GGA-PBEsol predicts that CrMnTe2 (P-3m1) has a volume of 20.8 Å³ per atom.

GGA-PBEsol gives VO2 (vanadium dioxide) (I4/mmm) (+2% uniaxial strain along [001]) a density of states within about 0.4 eV of the Fermi level of 0.478 states/eV per atom, a spin polarisation near the Fermi level of 54.20 %, a largest spin moment on one atom of 0.713 μB, an energy relative to the unstrained cell of 1.297 meV/atom and a uniaxial stress, positive in tension of 0.978 GPa.

SevenNet-0+D3(BJ) (machine-learned potential) predicts that YSc4GaN6 (Cm) has a shear modulus (Hill average) of 104.0 GPa, a Young's modulus (Hill average) of 268.0 GPa, a Poisson's ratio (Hill average) of 0.288, a longitudinal speed of sound in a polycrystal of 8.310 km/s, a transverse speed of sound in a polycrystal of 4.537 km/s and an elastic Debye temperature of 666.1 K.

vdW-DF-cx gives TaV3C4 (Cmmm) a density of states within about 0.2 eV of the Fermi level of 0.492 states/eV per atom.

GGA-PBE gives LaAlO3 (I4/mcm) (+1% biaxial strain in the (001) plane) a static permittivity of 32.3. Experimentally, unstrained LaAlO3 (rhombohedral perovskite, R-3c) has a static permittivity of 24 (approximate value).

PET-OMAD-S (machine-learned potential) predicts that GeSi2N4 (Pm) (+1% uniaxial strain along [010]) has an energy relative to the unstrained cell of 1.368 meV/atom and a uniaxial stress, positive in tension of 3.983 GPa.

PET-OMAD-S (machine-learned potential) predicts that Ta4C3N (Pm-3m) has a lowest optical phonon at the zone centre (negative if imaginary) of -41.46 cm⁻¹.

GGA-PBE gives Ta2Si3C5 (R3m) an energy of formation of -0.05 eV per atom.

r²SCAN gives ordered Cd0.5Hg0.5Se (P4/mmm) a density of 8.354 g/cm³, a mean distance to the nearest neighbour of 2.858 Å, a lattice constant a of 4.042 Å, a lattice constant c of 5.729 Å and a mean distance from the Se site to its 6 nearest neighbours of 2.860 Å.

r2SCAN+rVV10 gives spinel cadmium chromium sulfide (Fd-3m) a net moment of 0.86 μB per atom. In experiments on it, the saturation moment per atom is 0.8571 μB.

SevenNet-l3i5 (machine-learned potential) predicts that Co2Pt3Si10 (I4/mmm) has an elastic constant C44 of 26.20 GPa.

rVV10 gives SbBN2 (Amm2) (on the lattice of AlBN2) a mean distance to the nearest neighbour of 1.539 Å and a mean distance from the Sb site to its 3 nearest neighbours of 1.892 Å.